Computed values

compound; symmetry; case; measured; functional; remark; V/N [Å³ per atom]
Cu3Sn; Pmmn, No. 59; biaxially strained by +0.8% in the (001) plane; unstrained Cu3Sn (Pmmn): volume 14.05 Å³/atom (diffraction); DFT (PBE); -; 15
zinc-blende InP; -; [110] axis strained uniaxially by -1%; unstrained InP (F-43m): volume 25.27 Å³/atom (diffraction); GFN1-xTB (tight binding); -; 27
Co8NiB2Si4; I-42m, No. 121; -; -; DFT (PBE); -; 10
LaYN2; C2/m, No. 12; -; -; DFT (PBEsol); -; 16
Zr3PtNi2Ga3; P-62c, No. 190; -; -; DFT (PBE); -; 17
CdZrO2Br2; P4mm, No. 99; -; -; PBE+D3(BJ); -; 19
In2GaAlN4; Cm, No. 8; biaxially strained by +1.6% in the (001) plane; -; PET-OMat-S (machine-learned potential); -; 14
Sn4As; I4/mmm; -; -; AM05; -; 25
SnSi3; P3, No. 143; -; -; DFT (PBE); -; 24
δ-MoN; P63mc, No. 186; biaxially strained by -0.75% in the (0001) plane; unstrained MoN (P63mc): volume 10.01 Å³/atom (diffraction); PET-OMat-S (machine-learned potential); -; 10
ZnSnO2; P4mm, No. 99; -; -; PBE+D3(BJ); doubtful; 17
CsW3Cl9; P-3, No. 147; biaxially strained by +1.6% in the (0001) plane; -; PET-MAD-S 1.6 (machine-learned potential); -; 27
PtNiSi2; Pmc21, No. 26; [010] axis strained uniaxially by +1%; -; MACE-MPA-0 (machine-learned potential); -; 14
skutterudite LaRu4P12; -; biaxially strained by -1.5% in the (001) plane; -; DFT (PBE); -; 15
HfZrS4; I41/a, No. 88; -; -; DFT (PBEsol); -; 20
Co10NiCu; P3m1, No. 156; biaxially strained by -0.8% in the (0001) plane; -; EAM (force field); -; 11
C15 Laves phase BaPd2; -; biaxially strained by +2.4% in the (001) plane; -; RPBE; -; 23
Ba4Zr3SnO12; P4/mmm, No. 123; biaxially strained by -1% in the (001) plane; -; DFT (PBEsol); -; 14
ZrAs; F-43m, No. 216; -; ZrAs (P63/mmc): volume 20.16 Å³/atom (diffraction); PET-OMat-S (machine-learned potential); -; 28
Ti4C3N; Pm-3m; -; -; DFT (PBEsol); -; 10
CuMnAsO4; Pnma, No. 62; -; -; PBE+U; -; 13
Ca4PSbO; I4mm, No. 107; biaxially strained by +1.6% in the (001) plane; -; PBE+D3(BJ); -; 24
CdZnS2; P3m1; -4.5% biaxial strain in the (0001) plane; -; DFT (r2SCAN); -; 21
ErNi4Ag; F-43m, No. 216; biaxially strained by -1.5% in the (001) plane; -; DFT (PBEsol); -; 13